First-principles data

Task: estimate the DD-RSH-CAM result for a neutral arsenic antisite on the indium site (next to 4 P) in In4GaP4As [I-4m2] (30 atoms per supercell).
Answer: calculated widest gap near the Fermi level 0.618 eV and calculated gap between filled and empty levels 0.618 eV

Task: estimate the HSE06 result for oxygen-site bromine in 2H-barium nickelate [P6_3/mmc] (dopant: Br, 5.56%).
Answer: calculated widest gap near the Fermi level 1.438 eV, calculated gap between filled and empty levels 0.569 eV, net spin moment of the cell 1 μB and largest spin moment on one atom 0.551 μB

Task: estimate the HSE06 result for gallium-site lead in silver zinc gallium selenide AgZn2GaSe4 [Pm] (1 in every 4 substituted).
Answer: calculated widest gap near the Fermi level 1.419 eV and calculated gap between filled and empty levels 0.000 eV

Task: estimate the HSE06+D3(BJ) result for selenium-site bromine (site 2 of 4) in indium gallium selenide InGaSe2 [P-6m2] (1 in every 24 substituted) (remark: doubtful).
Answer: calculated widest gap near the Fermi level 1.008 eV

Q: What does GW (G0W0 from r2SCAN) give for nickel-site gold in Ni2VPO7 [Cm] (1 in every 6 substituted)?
A: The calculated widest gap near the Fermi level is 1.880 eV and the calculated gap between filled and empty levels is 1.880 eV.

Task: estimate the r2SCAN result for sulfur-site tin in orthorhombic AgCNS (1 in every 8 substituted).
Answer: calculated widest gap near the Fermi level 1.300 eV and calculated gap between filled and empty levels 0.000 eV
When AgCNS (C2/c) is measured, the band gap is 3.4 eV (powder, nanostructure, diffuse reflectance).

Q: What does r2SCAN0 give for oxygen-site selenium (site 2 of 3) in SrVP2O8 [C2/m] (1 in every 24 substituted) (remark: doubtful)?
A: The calculated widest gap near the Fermi level is 2.583 eV.

Q: What does r2SCAN give for Ge substituting for Al (next to 2 P and 2 Sb) in Al3P2Sb [I-4m2] (1 in 15)?
A: The calculated widest gap near the Fermi level is 0.732 eV and the calculated gap between filled and empty levels is 0.092 eV.

Q: What does r2SCAN give for potassium-site barium (site 2 of 2) in potassium indium bismuth chloride K2InBiCl6 [R3] (1 in every 8 substituted)?
A: The calculated widest gap near the Fermi level is 2.099 eV and the calculated gap between filled and empty levels is 0.000 eV.

Task: estimate the DD-RSH-CAM result for platinum-site cobalt in PtN2O2 [R-3m] (1 in every 7 substituted) (remark: doubtful: the run may have ended in a false, metastable or unconverged electronic or spin state).
Answer: calculated widest gap near the Fermi level 2.484 eV, net spin moment of the cell 1 μB and largest spin moment on one atom 2.535 μB

Q: What does r2SCAN give for manganese sulfide (MnS) [I-4m2]?
A: The calculated widest gap near the Fermi level is 1.702 eV and the calculated gap between filled and empty levels is 1.702 eV.

Task: estimate the PBEsol result for a neutral vacant magnesium site (next to 4 S) in Mg3Cd3S5Te [Cm] (36 atoms per supercell) (remark: doubtful: the moment doesn't fit the electron count, so bands are partly filled on this k-mesh).
Answer: calculated widest gap near the Fermi level 1.443 eV and calculated gap between filled and empty levels 0.000 eV

Q: What does HSE12s give for the strontium calcium lead telluride SrCa2PbTe4 [P2/m]?
A: The calculated widest gap near the Fermi level is 2.642 eV and the calculated gap between filled and empty levels is 2.642 eV.

Q: What does HSE06 give for calcium-site lead in cubic calcium metasilicate perovskite (dopant: Pb, 25%)?
A: The calculated widest gap near the Fermi level is 5.090 eV and the calculated gap between filled and empty levels is 5.090 eV.

Task: estimate the HSE06 result for Sr3GeN3 [R-3] (remark: doubtful).
Answer: calculated widest gap near the Fermi level 0.871 eV

Q: What does MVS give for the neutral sulfur self-interstitial in Cd3Hg3S5Se [P1] (36 atoms per supercell)?
A: The calculated widest gap near the Fermi level is 1.273 eV and the calculated gap between filled and empty levels is 1.273 eV.

Task: estimate the DD-r2SCANH result for boron-site aluminum in copper(I) tetracyanoborate (CuBC4N4) [P-43m] (1 in every 4 substituted).
Answer: calculated widest gap near the Fermi level 6.003 eV and calculated gap between filled and empty levels 6.003 eV

Q: What does HSE06 give for a neutral As-on-P antisite (site 2 of 6) in In2Ga2P3As [Pm] (32-atom cell)?
A: The calculated widest gap near the Fermi level is 1.236 eV and the calculated gap between filled and empty levels is 1.236 eV.

Task: estimate the GW (G0W0 from r2SCAN) result for sulfur-site bromine (site 1 of 3) in BaCaGeS4 [P2_1/m] (1 in every 16 substituted).
Answer: calculated widest gap near the Fermi level 1.821 eV and calculated gap between filled and empty levels 1.821 eV

Task: estimate the r2SCAN+SOC result for wurtzite-kesterite copper zinc silicon sulfide.
Answer: calculated widest gap near the Fermi level 2.119 eV and calculated gap between filled and empty levels 2.119 eV
As measured, Cu2ZnSiS4 (α, orthorhombic) has a band gap of 3.04 eV.

Q: What does HSE06 give for a neutral indium antisite on the gallium site in scandium indium gallium nitride Sc2InGaN4 [R3m] (32 atoms per supercell)?
A: The calculated widest gap near the Fermi level is 2.062 eV and the calculated gap between filled and empty levels is 2.062 eV.

Q: What does GW (G0W0 from r2SCAN) give for PbCd5S3Se3 [Cm]?
A: The calculated widest gap near the Fermi level is 1.805 eV and the calculated gap between filled and empty levels is 1.805 eV.

Task: estimate the M11 result for a neutral He interstitial in CrMnSb2O8 [Cmmm] (24-atom cell) (remark: not the ground state).
Answer: calculated widest gap near the Fermi level 8.206 eV, calculated gap between filled and empty levels 8.206 eV, net spin moment of the cell 14 μB and largest spin moment on one atom 4.130 μB

Q: What does HSE06 give for phosphorus-site arsenic (site 3 of 4) in indium gallium phosphide In3GaP4 [Pm] (1 in every 16 substituted)?
A: The calculated widest gap near the Fermi level is 1.358 eV and the calculated gap between filled and empty levels is 1.358 eV.
Measurements on In0.75Ga0.25P (P63mc) find a band gap of 1.6 eV (nanostructure, 10 K, photoluminescence assigned to band-to-band emission).

Task: estimate the HISS result for magnesium selenide (MgSe) [R3m].
Answer: calculated widest gap near the Fermi level 4.118 eV and calculated gap between filled and empty levels 4.118 eV
As measured, MgSe (zinc blende, F-43m) has a band gap of 4.05 eV (300 K).

Q: What does HSE06 give for stannite-type Cu2CdGeTe4 (remark: doubtful)?
A: The calculated widest gap near the Fermi level is 0.684 eV.

Task: estimate the Hartree-Fock result for trirutile Ta2VO6 (remark: not the ground state).
Answer: calculated widest gap near the Fermi level 10.92 eV and calculated gap between filled and empty levels 10.92 eV

Q: What does TASK give for Cs2Au2SnS4 [Fddd]?
A: The calculated widest gap near the Fermi level is 3.004 eV and the calculated gap between filled and empty levels is 3.004 eV.

Q: What does optB86b-vdW give for copper-site zinc in CuInSiTe4 [I-4] (1 in every 5 substituted)?
A: The calculated widest gap near the Fermi level is 0.834 eV and the calculated gap between filled and empty levels is 0.000 eV.

Task: estimate the HSE06 result for Br substituting for F (2-fold site) in NaAgTl2F6 [R3] (1 in 18).
Answer: calculated widest gap near the Fermi level 3.346 eV and calculated gap between filled and empty levels 3.346 eV

Q: What does GW (G0W0 from r2SCAN) give for vanadium-site indium in yttrium vanadium oxide Y2VO5 [C2/c] (1 in every 4 substituted) (remark: doubtful)?
A: The calculated widest gap near the Fermi level is 3.057 eV.

Task: estimate the LDA result for a neutral magnesium antisite on the zinc site (site 3 of 5) in MgZn5S5Se [Cm] (36 atoms per supercell).
Answer: calculated widest gap near the Fermi level 2.007 eV and calculated gap between filled and empty levels 2.007 eV